According to v2-sregTM, Na substituting for Sr in SrCaGa4 (F-43m) (12.5% Na) (remark: doubtful: the k-mesh, or the interpolation on it, may be too coarse) has a density of states within about 0.4 eV of the Fermi energy of 0.526 states/eV per atom. According to r²SCAN, the (101̄1) rhombohedral WPd₄ surface (R3̄m) (9.5 Å film) has a density of states within about 0.2 eV of the Fermi energy of 1.226 states/eV per atom. At the HSE level, triclinic Ni₄Al₂Si₅Ge (P1) shows a density of states within about 0.4 eV of the Fermi energy of 0.159 states/eV per atom and a Ni₂AlGe₃–Ni₂AlSi₃ mixing energy (C2221 endmembers as reference) of 4.657 meV atom⁻¹. According to r²SCAN, monoclinic ScGaIn₂N₄ (Pm) has a mean nearest-neighbour (NN) distance of indium for a coordination number of 4 of 2.161 angstrom. At the HSEsol level, Ni5PdSi3 (Amm2) shows a computed energy band gap of 0.00 eV. According to GGA-PBEsol, the (010) orthorhombic TiCo₃Al₂ surface (Cmmm) (18.3 Å film) has a vacuum work function of 4.66 eV. According to rev-vdW-DF2, trigonal Ge₃SSe₅ (P31m) has a heat of formation of -0.15 eV/atom. According to GW (G0W0 from r2SCAN), orthorhombic AlNbO₄ (P2₁2₁2) has a computed minimum direct band gap of 4.351 eV. According to GGA-PBEsol, tetragonal U₂Co₂Sn (P4/mbm) has a lattice parameter along the a axis of 7.223 angstrom, a c lattice constant of 3.345 angstrom, a mass per unit volume of 13.56 g/cm3, a mean NN distance of 2.672 angstrom and a mean nearest-neighbour (NN) distance of cobalt for a coordination number of 9 of 2.739 angstrom. Measurements on it find a = 7.208 Å (X-ray diffraction). At the r²SCAN level, Fe incorporated on the Ni sublattice (Fe_Ni) in Heusler Rh₂NiSn (1 in 8) shows a maximum spin magnetic moment on a single atom of 3.485 μB. According to r²SCAN, CsSnSb (P63mc) has a cell volume per atom of 42.0 Å^3/atom. At the GGA-PBEsol level, Mn2PtNi9 (Cmmm) shows a net spin moment of 0.94 Bohr magnetons per atom. According to HSE, orthorhombic Sc₅Rh₆Ga (Immm) has a density of states within about 0.4 eV of the Fermi energy of 0.211 states/eV per atom. According to HSE, NbV5 (P2/m) has a cell volume per atom of 13.9 Å^3/atom. According to TM, Y incorporated on the Ca sublattice (Y_Ca) (next to 4 Ca and 12 Pt) in monoclinic Ca₃LaPt₈ (Cm) (1 in 9) has a density of states within about 0.4 eV of the Fermi energy of 0.598 states/eV per atom. At the HSE level, a neutral Rh vacancy defect (Vac_Rh) in tetragonal CaYRh₂ (P4/mmm) (32-atom cell) shows a density of states within about 0.4 eV of the Fermi energy of 0.304 states/eV per atom.